{"formula": "GaCuHf", "sg": "No. 187", "xc": "SevenNet-l3i5 (machine-learned potential)", "formation energy per atom [eV/atom]": -0.39}
{"formula": "Zn2PdHf", "sg": "No. 123", "xc": "DFT (r2SCAN)", "formation energy per atom [eV/atom]": -0.32}
{"formula": "AlKS2", "sg": "No. 119", "xc": "hybrid DFT (HSE06)", "formation energy per atom [eV/atom]": -1.34}
{"formula": "LiNbO3-type magnesium titanium trioxide", "sg": "No. 161", "xc": "r2SCAN+D3(BJ)", "remark": "doubtful: it includes the strain energy of another functional's geometry", "formation energy per atom [eV/atom]": -3.26, "experiment": "MgTiO3 (R-3): formation enthalpy -1570 kJ/mol, or -3.26 eV/atom (298 K, Kubaschewski's thermochemical tables)"}